Simulation summary

compound & symmetry & system & theory & remark & magnetization M [μ_B/atom] & expt. \\
\hline
Co3Al & Fm-3m & (110) surface, 4.0 Å film & PBEsol+SOC & - & 1.01 & - \\
IrRhNi2Al4 & - & (11-20) film, about 8 Å thick ({110} on the underlying cubic axes), with Co for the outermost Al & N12 & - & 0.50 & - \\
K$_2$VBr$_6$ & C2/m, no. 12 & (110) surface plane, 11.7 Å thick film & r2SCAN & - & 0.11 & - \\
NbFe$_4$Pt$_5$ & P4/mmm, no. 123 & - & HSE06 & - & 1.51 & - \\
Ga$_{4}$Mn$_{2}$Y (101) surface & I4/mmm & slab thickness = 8.0 Å & r2SCAN+rVV10 & - & 1.06 & - \\
Ca$_2$VO$_4$ & Pbam, no. 55 & (010) surface plane, 9.2 Å thick film & TASK & - & 0.14 & - \\
VTe2 & R3m & sheet, 1 layer & LDA & - & 0.31 & - \\
UPS & P4/nmm, no. 129 & - & TM & - & 0.72 & saturation moment per atom = 0.3467 μB (5 K, spontaneous moment from easy-axis magnetisation) \\
RuNi$_2$Pt$_2$Pd & I$\bar{4}$m2, no. 119 & - & r2SCAN & - & 0.39 & - \\
Co$_2$AlSi & P4/mmm, no. 123 & (110) surface plane, 3.8 Å thick film & PBEsol & doubtful & 0.33 & - \\
MoFe$_2$Al & Fm$\bar{3}$m, no. 225 & (110) surface plane, 10.2 Å thick film & PBEsol & not the ground state & 0.11 & - \\
VMoF$_6$ & R$\bar{3}$, no. 148 & - & r2SCAN+rVV10 & - & 0.62 & - \\
MnNiSe$_2$S$_2$ & Cm, no. 8 & - & r2SCAN+rVV10 & - & 0.44 & - \\
K$_4$CuP$_2$ & R$\bar{3}$m, no. 166 & - & N12 & - & 0.14 & - \\
MgMnTe$_2$ & P$\bar{4}$m2, no. 115 & - & SCAN+rVV10 & not the ground state & 1.25 & - \\
MnCo2 & Cmcm & (010) surface, 6.3 Å film & HSE06 & doubtful & 2.49 & - \\